Calculated properties

| crystal | symmetry | system | functional | result | expt. |
|---|---|---|---|---|---|
| NiK2O2 | I4/mmm | with -1% equibiaxial strain applied parallel to (001) | r²SCAN | largest local magnetic moment (spin contribution) 1.371 μB | - |
| vacancy-ordered double perovskite WRb2Cl6 | - | (111)-oriented surface, film 17.0 angstroms in thickness | PBEsol | electron work function 4.0 eV | - |
| Ni2Pd | Immm | - | PBE | lattice parameter a 2.651 Å; cell length b 3.573 Å; lattice parameter c 7.916 Å; calculated density 9.914 g/cm^3; mean nearest-neighbour distance 2.552 Å; separation of the closest pair of atoms 2.534 Å | - |
| Al2InPAs2 | Imm2 | (100)-oriented surface, film 6.1 angstroms in thickness | PBE | surface formation energy 0.7 J/m2 | - |
| SnHfS4 | Pc | - | PBE | volume per atom 21 A^3/atom | - |
| TiGeO4 | P2_1/c | - | SCAN | volume per atom 10 A^3/atom | - |
| MnP-type palladium monogermanide | Pnma | - | PBEsol | volume per atom 16 A^3/atom | volume 15.75 Å³/atom (diffraction) |
| Pb3S2Se | Immm | (001)-oriented surface, film 12.7 angstroms in thickness | PBEsol | VBM depth below vacuum 4.5 eV | - |